BeCd3Se2Te2 (Pmm2) by SevenNet-l3i5 (machine-learned potential) => average volume per atom 29.5 A^3/atom
GdScCu4 intermetallic (Pmma) by PBEsol => average volume per atom 16.2 A^3/atom
Mg2Ag3Cd3 intermetallic (P-6m2), under uniaxial strain of +1.6% in the [1-100] direction by PBEsol => average volume per atom 18.5 A^3/atom
C12H14MnN4O14 (P-1) by rVV10 => average volume per atom 9.4 A^3/atom; vs measured: volume = 9.99 Å³/atom (297 K, diffraction)
C2 Nb2 Si1 Ta2 (R3m), -1.2% (0001) biaxial strain by r²SCAN => average volume per atom 13.9 A^3/atom
ScInGaCoO6 (R3) by r²SCAN => average volume per atom 10.5 A^3/atom
CsCl-type SrO, at 5 GPa by r²SCAN => average volume per atom 14.4 A^3/atom; vs measured: SrO (Fm-3m) at ambient pressure: volume = 17.19 Å³/atom (298 K, diffraction)
W2RuAg intermetallic (P4/mmm) by r²SCAN-L => average volume per atom 15.5 A^3/atom
TiZrBi intermetallic (P4/nmm) by PBEsol => average volume per atom 21.8 A^3/atom
Nb4CN3 (Cmmm) by MS0 => average volume per atom 10.8 A^3/atom
molybdenum selenide (MoSe2) (P21/m) by r²SCAN+D3(BJ) => average volume per atom 21.3 A^3/atom
PbMoF6 (P312), +3% uniaxial strain along [0001] by CHGNet 0.3.0 (machine-learned potential) => average volume per atom 17.8 A^3/atom